Calculated properties

DFT (PBEsol) gives Hg1 Pb1 Te2 in R-3m, #166 a lattice parameter along the a axis of 4.416 Å, a lattice constant c of 21.36 Å, a mass density of 9.155 g/cm3 and a mean nearest-neighbour distance of 3.077 Å.
DFT (PBE) gives Be1 Se1 Te1 Zn1 in P3m1, #156 a lattice parameter along the a axis of 4.022 Å, a lattice constant c of 6.615 Å, a mass density of 5.035 g/cm3, a mean nearest-neighbour distance of 2.359 Å, a d$_{min}$(Be–first shell) of 2.243 Å and a distance from Be to its farthest first-shell neighbor of 2.467 Å.
DFT (PBEsol) gives ordered ZnSn$_{0.5}$Ge$_{0.5}$O$_3$ in R3, #146 a lattice parameter along the a axis of 5.153 Å, a lattice constant c of 13.57 Å, a mass density of 6.673 g/cm3 and a mean nearest-neighbour distance of 1.942 Å.
DFT (PBEsol) predicts that Pb3S2Se in P-3m1 has a lattice parameter along the a axis of 4.219 Å, a lattice constant c of 20.69 Å, a mass density of 7.964 g/cm3, a mean nearest-neighbour distance of 2.977 Å, a d$_{min}$(S–first shell) of 2.956 Å and a distance from S to its farthest first-shell neighbor of 2.961 Å.
DFT (PBEsol) gives AgCuCl2 in R-3m (at 16 GPa) a lattice parameter along the a axis of 3.257 Å, a lattice constant c of 19.52 Å, a mass density of 6.734 g/cm3, a mean nearest-neighbour distance of 2.426 Å, a d$_{min}$(Cu–first shell) of 2.361 Å and a distance from Cu to its farthest first-shell neighbor of 2.361 Å.
DFT (PBEsol) gives La1 Mn1 Zn2 in P4/mmm, #123 a lattice parameter along the a axis of 3.197 Å, a lattice constant c of 7.170 Å, a mass density of 7.357 g/cm3, a mean nearest-neighbour distance of 2.762 Å, a d$_{min}$(La–first shell) of 3.197 Å and a distance from La to its farthest first-shell neighbor of 3.585 Å.
DFT-LDA gives Ge1 In2 Mg1 O6 in P-6m2, #187 a lattice parameter along the a axis of 3.405 Å, a lattice constant c of 11.46 Å, a mass density of 6.096 g/cm3, a mean nearest-neighbour distance of 1.941 Å, a d$_{min}$(O–first shell) of 1.767 Å and a distance from O to its farthest first-shell neighbor of 2.067 Å.
PBE+D3(BJ) predicts that ordered Ga$_{0.625}$Al$_{0.375}$Se in P3m1, #156 has a lattice parameter along the a axis of 3.756 Å, a lattice constant c of 32.03 Å, a mass density of 4.504 g/cm3 and a mean nearest-neighbour distance of 2.464 Å.
DFT (PBE) gives Co2 O1 S1 Sb2 in Pm, #6 (+0.75% biaxial strain in the (010) plane) a lattice parameter along the a axis of 4.736 Å, a b lattice parameter of 3.547 Å, a lattice constant c of 5.764 Å, a mass density of 7.024 g/cm3, a mean nearest-neighbour distance of 2.226 Å and a d$_{min}$(S–first shell) of 2.224 Å.
DFT (PBE) predicts that As1 Cu6 S8 Sb1 in Pm, #6 (-2.4% biaxial strain in the (100) plane) has a lattice parameter along the a axis of 6.349 Å, a b lattice parameter of 7.375 Å, a lattice constant c of 6.392 Å, a mass density of 4.629 g/cm3, a mean nearest-neighbour distance of 2.283 Å and a d$_{min}$(Cu–first shell) of 2.267 Å.
DFT-LDA predicts that Fe2 Mn1 Ni3 in P4/mmm, #123 (-0.8% biaxial strain in the (001) plane) has a lattice parameter along the a axis of 2.373 Å, a lattice constant c of 10.74 Å, a mass density of 9.407 g/cm3, a mean nearest-neighbour distance of 2.373 Å, a d$_{min}$(Fe–first shell) of 2.373 Å and a distance from Fe to its farthest first-shell neighbor of 2.473 Å.
DFT (PBE) gives Co2 Cr1 Fe3 O8 in R-3m, #166 (-1.5% biaxial strain in the (0001) plane) a lattice parameter along the a axis of 5.761 Å, a lattice constant c of 14.88 Å, a mass density of 5.422 g/cm3, a mean nearest-neighbour distance of 1.921 Å, a d$_{min}$(Fe–first shell) of 2.015 Å and a distance from Fe to its farthest first-shell neighbor of 2.046 Å.
r²SCAN+D3(BJ) predicts that S8 Ta1 W3 in Pmm2, #25 has a lattice parameter along the a axis of 3.210 Å, a b lattice parameter of 12.26 Å, a lattice constant c of 5.565 Å, a mass density of 7.495 g/cm3, a mean nearest-neighbour distance of 2.413 Å and a d$_{min}$(S–first shell) of 2.407 Å.
DFT (PBE) predicts that rhodium monosilicide in P2$_1$/c, #14 (-1.5% biaxial strain in the (100) plane) has a lattice parameter along the a axis of 4.670 Å, a b lattice parameter of 4.537 Å, a lattice constant c of 5.552 Å, a mass density of 8.148 g/cm3, a mean nearest-neighbour distance of 2.400 Å and a d$_{min}$(Si–first shell) of 2.400 Å. When RhSi (P21/c) is measured, a = 4.588, b = 4.568, c = 5.535 Å (on the paper's own axes). When unstrained RhSi (cubic, P213) is measured, the density is 8.51 g/cm³.
DFT (PBEsol) gives SiGe in Cm a lattice parameter along the a axis of 13.00 Å, a b lattice parameter of 3.921 Å, a lattice constant c of 6.789 Å, a mass density of 3.927 g/cm3, a mean nearest-neighbour distance of 2.376 Å and a ∠(a, c) of the conventional cell of 100.0 °.
PBE+D3(BJ) gives ordered VW$_{0.5}$Mo$_{0.5}$S$_4$ in Pmm2, #25 a lattice parameter along the a axis of 3.146 Å, a b lattice parameter of 11.77 Å, a lattice constant c of 5.460 Å, a mass density of 5.241 g/cm3, a mean nearest-neighbour distance of 2.357 Å and a d$_{min}$(Mo–first shell) of 2.386 Å.
DFT (PBE) predicts that lithium metaniobate in C2/m, #12 (-1.5% biaxial strain in the (010) plane) has a lattice parameter along the a axis of 5.014 Å, a b lattice parameter of 9.816 Å, a lattice constant c of 5.077 Å, a mass density of 3.986 g/cm3, a mean nearest-neighbour distance of 1.966 Å and a d$_{min}$(O–first shell) of 1.942 Å. Experiment gives unstrained LiNbO3 (R3c) a density of 4.64 g/cm³ (298 K).
DFT (PBE) predicts that a nanosheet of F1 H3 O1 has a lattice parameter along the a axis of 4.140 Å, a b lattice parameter of 6.754 Å and a geometric thickness (center to center of the outermost atoms) of 1.790 Å.
PBE+D3(BJ) predicts that Sn2S3Se in Cm has a lattice parameter along the a axis of 24.36 Å, a b lattice parameter of 3.705 Å, a lattice constant c of 6.415 Å, a mass density of 4.906 g/cm3 and a mean nearest-neighbour distance of 2.608 Å.
r2SCAN meta-GGA gives B1 In2 Sb3 in P-3m1, #164 (-2% biaxial strain in the (11-20) plane) a lattice parameter along the a axis of 3.425 Å, a lattice constant c of 13.72 Å, a mass density of 7.096 g/cm3, a mean nearest-neighbour distance of 2.849 Å, a d$_{min}$(In–first shell) of 3.293 Å and a distance from In to its farthest first-shell neighbor of 3.513 Å.
DFT (PBE) predicts that rock-salt sodium bromide (at 8 GPa) has a lattice parameter along the a axis of 5.582 Å, a mass density of 3.929 g/cm3, a mean nearest-neighbour distance of 2.791 Å, a d$_{min}$(Br–first shell) of 2.791 Å, a distance from Br to its farthest first-shell neighbor of 2.791 Å and a ΔV/V$_0$ of -21.12 %. Experiment gives NaBr (B1, Fm-3m) at ambient pressure a density of 3.202 g/cm³. Experiment gives NaBr (cubic, Fm-3m) at ambient pressure a = 5.96 Å (single crystal).
DFT (PBEsol) gives ordered Sn$_{0.25}$Si$_{0.75}$O$_2$ in P2/m, #10 (-0.8% biaxial strain in the (001) plane) a lattice parameter along the a axis of 4.275 Å, a b lattice parameter of 2.794 Å, a lattice constant c of 8.846 Å, a mass density of 5.201 g/cm3, a mean nearest-neighbour distance of 1.811 Å and a d$_{min}$(Si–first shell) of 1.788 Å.
DFT-LDA gives CuZn3O4 in C2/m (-0.5% biaxial strain in the (001) plane) a lattice parameter along the a axis of 9.800 Å, a b lattice parameter of 2.880 Å, a lattice constant c of 5.344 Å, a mass density of 7.157 g/cm3, a mean nearest-neighbour distance of 2.007 Å and a d$_{min}$(Cu–first shell) of 1.975 Å.
PBE+D3(BJ) predicts that Mo2 Se8 Ta1 W1 in Cm, #8 (+1.5% uniaxial strain along [001]) has a lattice parameter along the a axis of 25.86 Å, a b lattice parameter of 3.308 Å, a lattice constant c of 5.840 Å, a mass density of 8.109 g/cm3, a mean nearest-neighbour distance of 2.544 Å and a d$_{min}$(Mo–first shell) of 2.537 Å.
DFT (PBE) predicts that Ba3BAsO3 in P63/mmc has a lattice parameter along the a axis of 5.564 Å, a lattice constant c of 13.97 Å, a mass density of 4.840 g/cm3 and a mean nearest-neighbour distance of 2.172 Å. In the lab, it shows a = 5.528, c = 13.606 Å (diffraction).
DFT (PBEsol) predicts that a nanosheet of tantalum disulphide has a lattice parameter along the a axis of 3.328 Å, a mean nearest-neighbour distance of 2.459 Å and a geometric thickness (center to center of the outermost atoms) of 3.068 Å.
DFT (PBE) predicts that C1 Hf3 N3 V1 in I4mm, #107 (+1% biaxial strain in the (001) plane) (remark: doubtful) has a lattice parameter along the a axis of 4.532 Å, a lattice constant c of 8.947 Å, a mass density of 11.57 g/cm3, a mean nearest-neighbour distance of 2.186 Å, a d$_{min}$(V–first shell) of 2.073 Å and a distance from V to its farthest first-shell neighbor of 2.403 Å.
PBE+D3(BJ) gives Mg1 O2 Sn1 in P4mm, #99 a lattice parameter along the a axis of 3.865 Å, a lattice constant c of 4.572 Å, a mass density of 4.255 g/cm3 and a mean nearest-neighbour distance of 2.056 Å.
DFT (PBE) predicts that Pb2TiRuO6 in Pmm2 (+0.8% biaxial strain in the (001) plane) has a lattice parameter along the a axis of 3.987 Å, a b lattice parameter of 8.085 Å, a lattice constant c of 3.957 Å, a mass density of 8.585 g/cm3, a mean nearest-neighbour distance of 2.067 Å and a d$_{min}$(Pb–first shell) of 2.561 Å.
DFT (PBEsol) predicts that SnSiGe2 in Fmm2 has a lattice parameter along the a axis of 4.127 Å, a b lattice parameter of 9.885 Å, a lattice constant c of 10.27 Å, a mass density of 4.628 g/cm3, a mean nearest-neighbour distance of 2.459 Å and a d$_{min}$(Si–first shell) of 2.424 Å.
DFT (PBE) gives alpha-trizinc diphosphide a lattice parameter along the a axis of 8.113 Å, a lattice constant c of 11.41 Å, a mass density of 4.563 g/cm3, a mean nearest-neighbour distance of 2.368 Å, a d$_{min}$(Zn–first shell) of 2.339 Å and a distance from Zn to its farthest first-shell neighbor of 2.611 Å. As measured, it has a = 8.079, c = 11.397 Å (diffraction) and a density of 4.55 g/cm³ (tetragonal D5_9 type).
DFT (PBEsol) gives ordered Hf$_{0.5}$Zr$_{0.5}$O$_2$ in P-4m2, #115 a lattice parameter along the a axis of 3.573 Å, a lattice constant c of 5.153 Å, a mass density of 8.422 g/cm3, a mean nearest-neighbour distance of 2.072 Å and a closest interatomic contact involving zirconium of 2.073 Å.